L12 ScPd3 (Pm-3m) by PET-OMAD-S (machine-learned potential) (remark: without LO-TO splitting) -> top zone-centre optical mode 212 cm⁻¹
L12 ScPt3 (Pm-3m), +4.5% uniaxial strain along [001] by PET-MAD-S 1.6 (machine-learned potential) (remark: without LO-TO splitting) -> top zone-centre optical mode 208 cm⁻¹
K2HgO2 (potassium mercury oxide) (I4/mmm) by PET-OMAD-S (machine-learned potential) (remark: without LO-TO splitting) -> top zone-centre optical mode 622 cm⁻¹
α-tin (Fd-3m), +2% axial strain in the [111] direction by r2SCAN (remark: without LO-TO splitting) -> top zone-centre optical mode 186 cm⁻¹ [measured: Sn (diamond cubic (alpha-Sn), Fd-3m): highest zone-centre phonon 198 cm⁻¹ (film, 300 K, Raman spectroscopy)]
LiNbO2 (lithium niobite) (P6_3/mmc) by PBEsol (remark: without LO-TO splitting) -> top zone-centre optical mode 704 cm⁻¹
CdPbO3 (cadmium lead oxide) (R-3c) by MACE-MPA-0 (machine-learned potential) (remark: without LO-TO splitting) -> top zone-centre optical mode 530 cm⁻¹
β-brass (CuZn) (Pm-3m), +2% (111) biaxial strain by PBEsol (remark: without LO-TO splitting) -> top zone-centre optical mode 218 cm⁻¹
Bi2O2Se (I4/mmm), +0.75% biaxial strain in the (001) plane by PBEsol (remark: without LO-TO splitting) -> top zone-centre optical mode 424 cm⁻¹
Sc3YN (Pm-3m) by PET-MAD-S 1.6 (machine-learned potential) (remark: without LO-TO splitting) -> top zone-centre optical mode 326 cm⁻¹
TiNbN (titanium niobium nitride) (P3m1) by PBEsol (remark: without LO-TO splitting) -> top zone-centre optical mode 571 cm⁻¹
K2PtC2 (P-3m1) by PBE (remark: without LO-TO splitting) -> top zone-centre optical mode 1792 cm⁻¹ [measured: highest zone-centre phonon 1840 cm⁻¹ (powder, Raman)]
GaAlP2 (gallium aluminum phosphide) (R3m), lattice parameters set to InAlP2 values by PBEsol (remark: without LO-TO splitting) -> top zone-centre optical mode 377 cm⁻¹
Ga3AlP4 (P-4m2) by PET-OMAD-S (machine-learned potential) (remark: without LO-TO splitting) -> top zone-centre optical mode 445 cm⁻¹
zinc-blende AlAs (F-43m), +0.8% uniaxial strain along [001] by GFN1-xTB (tight binding) (remark: without LO-TO splitting) -> top zone-centre optical mode 337 cm⁻¹ [measured: unstrained AlAs (zinc blende, F-43m): highest zone-centre phonon 363 cm⁻¹ (Raman)]
WNbC (tungsten niobium carbide) (R3m) by PBEsol (remark: without LO-TO splitting) -> top zone-centre optical mode 680 cm⁻¹
rock-salt titanium nitride by SevenNet-l3i5 (machine-learned potential) (remark: without LO-TO splitting) -> top zone-centre optical mode 486 cm⁻¹
Ti-Ta-Cu compound TiTaCu2 (Pmmm) by PBEsol (remark: without LO-TO splitting) -> top zone-centre optical mode 270 cm⁻¹
Pt-Ag-Cu compound PtAgCu2 (I-4m2) by PBEsol (remark: without LO-TO splitting) -> top zone-centre optical mode 218 cm⁻¹
cubic gallium phosphide, -1.5% (001) biaxial strain by PBEsol (remark: without LO-TO splitting) -> top zone-centre optical mode 365 cm⁻¹ [measured: unstrained GaP (zinc blende, F-43m): highest zone-centre phonon 367 cm⁻¹ (Raman spectroscopy)]
Ba2MgWS6 (barium magnesium tungsten sulfide) (Fm-3m) by PET-MAD-S 1.6 (machine-learned potential) (remark: without LO-TO splitting) -> top zone-centre optical mode 460 cm⁻¹
B2 WMo by PET-OMat-S (machine-learned potential) (remark: without LO-TO splitting) -> top zone-centre optical mode 176 cm⁻¹
AgCuAl (F-43m) by SevenNet-0 (machine-learned potential) (remark: without LO-TO splitting) -> top zone-centre optical mode 226 cm⁻¹
NbMoGe4 (niobium molybdenum germanide) (P4/mmm) by PBE (remark: without LO-TO splitting) -> top zone-centre optical mode 242 cm⁻¹
zinc-blende aluminum phosphide by PBEsol (remark: without LO-TO splitting) -> top zone-centre optical mode 435 cm⁻¹ [measured: zone-centre TO phonon 54.5 meV (zincblende)]
SbAl3As4 (P-43m) by PBEsol (remark: without LO-TO splitting) -> top zone-centre optical mode 331 cm⁻¹
wurtzite zinc sulfide, -1% axial strain in the [0001] direction by PBEsol (remark: without LO-TO splitting) -> top zone-centre optical mode 342 cm⁻¹ [measured: unstrained ZnS (F-43m): highest zone-centre phonon 277.5 cm⁻¹ (16 K, Raman scattering)]
fluorite-type niobium dihydride (Fm-3m), -2.4% axial strain in the [001] direction by PBEsol (remark: without LO-TO splitting) -> top zone-centre optical mode 1309 cm⁻¹
Ru-Ir-Cu-Ag compound RuIrCuAg (P4mm) by r2SCAN (remark: without LO-TO splitting) -> top zone-centre optical mode 249 cm⁻¹
Ti3SiCN3 (P4mm) by SevenNet-l3i5 (machine-learned potential) (remark: without LO-TO splitting) -> top zone-centre optical mode 764 cm⁻¹
Al4As3Sb (P3m1) by GFN1-xTB (tight binding) (remark: without LO-TO splitting) -> top zone-centre optical mode 403 cm⁻¹
HfZrTiN3 (hafnium zirconium titanium nitride) (I4mm) by PET-OMAD-S (machine-learned potential) (remark: without LO-TO splitting) -> top zone-centre optical mode 630 cm⁻¹
HfTaC2 (hafnium tantalum carbide) (P4/mmm) by PET-OMat-S (machine-learned potential) (remark: without LO-TO splitting) -> top zone-centre optical mode 625 cm⁻¹